According to r2SCAN+D3(BJ), Cu2SnSiO6 [Pmm2] (remark: not the ground state; doubtful: two programs disagree under rVV10) has a cell length b of 7.896 Å.
According to r2SCAN+rVV10, germanium monoselenide [Cmcm] (remark: doubtful: two programs disagree under rev-vdW-DF2) has a cell length b of 13.92 Å.
At the r2SCAN meta-GGA level, Ba2Zn2GePb [Amm2] shows a cell length b of 4.607 Å, a lattice parameter c of 7.994 Å, a ρ of 6.240 g/cc, an average nearest-neighbor distance ⟨d$_{NN}$⟩ of 2.959 Å and a mean Ge–neighbor distance (3 nearest neighbors) of 2.662 Å.
According to r2SCAN+D3(BJ), VF5 [Cc] has a cell length b of 6.027 Å, a ρ of 2.913 g/cc, an average nearest-neighbor distance ⟨d$_{NN}$⟩ of 1.720 Å, a β (conventional cell) of 106.2 degrees and a longest F bond length in the first coordination shell of 1.735 Å.
At the r2SCAN meta-GGA level, Co$_{2}$LuLaSi$_{2}$ [Imma] (-2.4% uniaxial strain along [100]) (remark: doubtful: two programs disagree under PBEsol) shows a cell length b of 5.440 Å, a lattice parameter c of 15.24 Å, a minimum first-shell distance around La of 2.971 Å and an avg. transverse strain ε$_{T}$ of 0.744 %.
According to DFT (PBEsol), Au$_{2}$ThK$_{2}$Te$_{4}$ [C2/m] has a cell length b of 4.543 Å, a lattice parameter c of 8.145 Å, a ρ of 6.761 g/cc, an average nearest-neighbor distance ⟨d$_{NN}$⟩ of 2.935 Å and a β (conventional cell) of 115.3 degrees.
According to r2SCAN meta-GGA, SrLaAu4 [Cmmm] (remark: doubtful: two programs disagree under PBEsol) has a cell length b of 8.291 Å.
At the r2SCAN+D3(BJ) level, VNO$_{2}$F$_{6}$ [Cmmm] (at 3 GPa) (remark: doubtful) shows a cell length b of 6.308 Å, a minimum first-shell distance around N of 1.113 Å, a longest N bond length in the first coordination shell of 1.113 Å and a volumetric strain of -9.984 %.
At the r2SCAN meta-GGA level, calcium metavanadate [C2/m] (-3% biaxial strain in the (001) plane) shows a cell length b of 3.526 Å, a lattice parameter c of 7.311 Å, a ρ of 3.198 g/cc, an average nearest-neighbor distance ⟨d$_{NN}$⟩ of 1.767 Å, a minimum first-shell distance around O of 1.620 Å and a longest O bond length in the first coordination shell of 2.028 Å. Experimentally, CaV2O6 (C2/m) has a = 10.063, b = 3.674, c = 7.04 Å (powder, synchrotron X-ray diffraction, on the paper's own axes).
According to rVV10, nitrogen [C2/c] (at 2 GPa) (remark: doubtful) has a cell length b of 3.623 Å.
According to r2SCAN meta-GGA, AlCu$_{4}$W [Cmmm] (remark: doubtful: two programs disagree under PBEsol) has a cell length b of 10.88 Å.
According to HSE06 hybrid DFT, AlCsSe$_{3}$ [Cc] (-0.8% biaxial strain in the (001) plane) has a cell length b of 13.24 Å, a ρ of 3.805 g/cc and an average nearest-neighbor distance ⟨d$_{NN}$⟩ of 2.639 Å.